Simulation summary

CrO2 (Pbcn) / a learned potential, Reuss's bound at 300 K, on a structure that the potential relaxed and DFT didn't / Reuss bulk modulus at room temperature from a machine-learning interatomic potential: 232.0 GPa; vs lab value: CrO2 (P42/mnm): bulk modulus 235 GPa (powder, high-pressure X-ray diffraction)
Fe2Co7Al2B8 (Immm) / a learned potential, Reuss's bound at 300 K, on a structure that the potential relaxed and DFT didn't / Reuss bulk modulus at room temperature from a machine-learning interatomic potential: 228.4 GPa
MgP2N4 (R-3) / a learned potential, Reuss's bound at 300 K, on a structure that the potential relaxed and DFT didn't / Reuss bulk modulus at room temperature from a machine-learning interatomic potential: 200.0 GPa
Cu10Sn3 (P6_3/m) / a learned potential, Reuss's bound at 300 K, on a structure that the potential relaxed and DFT didn't / Reuss bulk modulus at room temperature from a machine-learning interatomic potential: 114.8 GPa
Mg3TiNi8Ga3Ge (Pm-3m) / a learned potential, Reuss's bound at 300 K, on a structure that the potential relaxed and DFT didn't / Reuss bulk modulus at room temperature from a machine-learning interatomic potential: 130.3 GPa
PON (P4_1) / a learned potential, Reuss's bound at 300 K, on a structure that the potential relaxed and DFT didn't / Reuss bulk modulus at room temperature from a machine-learning interatomic potential: 45.5 GPa; vs lab value: PON (alloy, I-42d): bulk modulus 71 GPa (X-ray diffraction in a diamond anvil cell to 48 GPa)
SrHfO3 (Pnma) / a learned potential, Reuss's bound at 300 K, on a structure that the potential relaxed and DFT didn't / Reuss bulk modulus at room temperature from a machine-learning interatomic potential: 164.7 GPa
YGaO3 (P6_3cm) / a learned potential, Reuss's bound at 300 K, on a structure that the potential relaxed and DFT didn't / Reuss bulk modulus at room temperature from a machine-learning interatomic potential: 169.4 GPa
CeReCo (Imma) / a learned potential, Reuss's bound at 300 K, on a structure that the potential relaxed and DFT didn't / Reuss bulk modulus at room temperature from a machine-learning interatomic potential: 134.6 GPa
TaRe4Al4 (I4/mmm) / a learned potential, Reuss's bound at 300 K, on a structure that the potential relaxed and DFT didn't / Reuss bulk modulus at room temperature from a machine-learning interatomic potential: 218.1 GPa
CaHf3B8 (P6/mmm) / a learned potential, Reuss's bound at 300 K, on a structure that the potential relaxed and DFT didn't / Reuss bulk modulus at room temperature from a machine-learning interatomic potential: 206.2 GPa
ScAl3Se6 (P-31c) / a learned potential, Reuss's bound at 300 K, on a structure that the potential relaxed and DFT didn't / Reuss bulk modulus at room temperature from a machine-learning interatomic potential: 13.3 GPa
LiLaMg2 (F-43m) / a learned potential, Reuss's bound at 300 K, on a structure that the potential relaxed and DFT didn't / Reuss bulk modulus at room temperature from a machine-learning interatomic potential: 29.4 GPa
Cu4Mn13Al11Te32 (P-4) / a learned potential, Reuss's bound at 300 K, on a structure that the potential relaxed and DFT didn't / Reuss bulk modulus at room temperature from a machine-learning interatomic potential: 39.5 GPa
Sc2ZrS5 (C2/m) / a learned potential, Reuss's bound at 300 K, on a structure that the potential relaxed and DFT didn't / Reuss bulk modulus at room temperature from a machine-learning interatomic potential: 45.5 GPa
Li5Zn2Ni3In5O15 (Imm2) / a learned potential, Reuss's bound at 300 K, on a structure that the potential relaxed and DFT didn't / Reuss bulk modulus at room temperature from a machine-learning interatomic potential: 137.5 GPa